Calculated properties

Pb2HfZrO6 (Fm-3m) was studied in DFT-PBEsol (remark: doubtful), where its hole mass (harmonic mean over directions) equals 0.726 m_e.
Within r²SCAN+D3(BJ), monoclinic C$_{2}$H$_{6}$Mg (P2$_{1}$/c) is found to have a volume of 8.3 Å³ per atom.
SrNiGa2 (Cmcm) was studied in SevenNet-l3i5 (machine-learned potential), where its shear modulus (Hill average) equals 18.52 GPa, its Young's modulus (Hill average) equals 49.92 GPa, its Poisson's ratio (Hill average) equals 0.347, its longitudinal speed of sound in a polycrystal equals 3.756 km/s, its transverse speed of sound in a polycrystal equals 1.816 km/s and its elastic Debye temperature equals 219.8 K.
orthorhombic MnAg$_{6}$Pt$_{2}$ intermetallic (Immm) (spins antiparallel between neighbouring (001) planes) was studied in DFT-r2SCAN, where its density of states within about 0.4 eV of the Fermi level equals 0.266 states/eV per atom and its largest spin moment on one atom equals 4.217 μB.
Within DFT-HSE06, tetragonal InN (indium nitride) (P4$_{2}$/mnm) (-1.5% isotropic strain within the (001) plane) is found to have a calculated band gap of 0.88 eV. In experiments on unstrained InN (P63mc), the band gap is 0.7 eV (photoluminescence).
tetragonal O1 S2 Sc2 (P4/nmm) was studied in rev-vdW-DF2, where its density of states within about 0.2 eV of the Fermi level equals 0.182 states/eV per atom.
Within vdW-DF-cx, cubic Pd$_{3}$PtCu$_{4}$ intermetallic (Im$\bar{3}$m) is found to have a density of states within about 0.4 eV of the Fermi level of 1.104 states/eV per atom.
C11H24Cl6Ga2Te2 (P-1) (at 1 GPa) was studied in r²SCAN+D4, where its volume equals 12.0 Å³ per atom.
Within DFT-PBEsol, trigonal Bi1 Ga1 O6 Te1 (P312) is found to have a static permittivity of 22.3.
Within PET-OMat-S (machine-learned potential), Ti2Si2WC5 (P3m1) is found to have a shear modulus (Hill average) of 65.17 GPa, a Young's modulus (Hill average) of 174.4 GPa, an elastic constant C11 of 290.0 GPa, an elastic constant C12 of 113.3 GPa, an elastic constant C13 of 117.8 GPa and an elastic constant C33 of 341.2 GPa.
triclinic Cu2 S1 Sc2 Se2 Te1 (P1) was studied in r²SCAN0, where its calculated band gap equals 1.98 eV.
Na2Zn2SbAs (P-4m2) was studied in DFT-r2SCAN (remark: without LO-TO splitting), where its top optical phonon equals 246 cm⁻¹.
rhombohedral CsTaBr$_{6}$ (cesium tantalum bromide) (R$\bar{3}$) was studied in DFT-PBEsol, where its volume equals 37.2 Å³ per atom.
Ir5Ni (Amm2) was studied in BLYP, where its density of states within about 0.2 eV of the Fermi level equals 1.363 states/eV per atom.
C2H6Cl5TaTe (Cmc21) (+1.8% shear strain between [010] and [001]) was studied in HSE06+D3, where its calculated smallest direct gap equals 2.806 eV, its energy relative to the unstrained cell equals 0.064 meV/atom and its shear stress equals 0.088 GPa.
orthorhombic BaSrHfS$_{4}$ (barium strontium hafnium sulfide) (Cmmm) was studied in DFT-HSE06, where its density equals 4.724 g/cm³, its mean distance to the nearest neighbour equals 2.632 Å, its lattice constant a equals 6.966 Å, its lattice constant b equals 15.41 Å and its lattice constant c equals 6.967 Å.
Within r²SCAN+rVV10, orthorhombic Ni$_{6}$Cu$_{2}$Zn intermetallic (Fmmm) is found to have a net moment of 0.36 μB per atom.
Within DFT-r2SCAN, monoclinic Bi1 Br1 Cl1 O4 Sb1 Sr2 (Pm) (at 8 GPa) is found to have a volume of 19.2 Å³ per atom.
Within r²SCAN+D3(BJ), orthorhombic CH$_{2}$ClI (Pna2$_{1}$) (remark: without LO-TO splitting) is found to have a top optical phonon of 3208 cm⁻¹.
Within DFT-HSE06, tetragonal Al$_{4}$Bi$_{3}$Sb (aluminum bismuth antimonide) (I4mm) (remark: doubtful: it relaxed to a cell whose proportions differ from the given one's by over 8%) is found to have a calculated band gap of 0.00 eV.
hexagonal RbKNaP (rubidium potassium sodium phosphide) (P6$_{3}$mc) was studied in DFT-PBEsol, where its elastic Debye temperature equals 217.7 K.
orthorhombic F5 O1 Zr2 (Imm2) (at the lattice parameters of Ti$_{2}$OF$_{5}$) was studied in DFT-r2SCAN, where its reflectance at 589 nm equals 0.896 %, its refractive index at 589 nm equals 1.186, its extinction coefficient at 589 nm equals 0.091, its refractive index at 193 nm equals 2.175 and its extinction coefficient at 193 nm equals 0.407.
Within r²SCAN+D3(BJ)-ATM+SOC, rhombohedral Ag$_{2}$S$_{3}$ (silver sulfide) (R$\bar{3}$m) is found to have a volume of 17.6 Å³ per atom.
rhombohedral As4 Ga1 In4 Sb1 (R3m) was studied in DFT-HSE06, where its calculated smallest direct gap equals 0.313 eV.
Within DFT-PBEsol, Cu2Ag (C2/m) is found to have an energy of formation of 0.07 eV per atom.
monoclinic As3 Hf8 P1 Pd4 (Cm) was studied in PBEsol+DMFT, where its largest lasting moment of a d shell in the paramagnet equals 0.020 μB, its largest instantaneous moment of a d shell equals 0.856 μB and its mass enhancement of the quasiparticles equals 1.005.
trigonal Fe$_{3}$Ir$_{2}$Ni$_{5}$ intermetallic (P3m1) was studied in MACE-MPA-0 (machine-learned potential), where its lowest optical phonon at the zone centre (negative if imaginary) equals 30.50 cm⁻¹.
CO2 (P42/mnm) (at 1.5 GPa) was studied in HSE06+D3 (remark: doubtful: two programs disagree under rVV10), where its hole mass (harmonic mean over directions) equals 2.658 m_e.
Within DFT-r2SCAN, LuNiO3 (Pnma) (+4.5% shear strain between [010] and [100]) is found to have a mean distance to the nearest neighbour of 1.976 Å, a shortest distance from Ni to its first shell of neighbours of 1.905 Å and a longest distance from Ni to its first shell of neighbours of 2.009 Å.
Within PET-OMat-S (machine-learned potential), cubic Rh$_{7}$Tl intermetallic (Fm$\bar{3}$m) is found to have an energy of formation of 0.12 eV per atom.
La4Ti3O12 (R-3) was studied in DFT-r2SCAN, where its energy of formation equals -3.71 eV per atom.
rhombohedral LiNbN$_{2}$ (lithium niobium nitride) (R$\bar{3}$m) was studied in RPA@r²SCAN, where its energy of formation equals -0.74 eV per atom.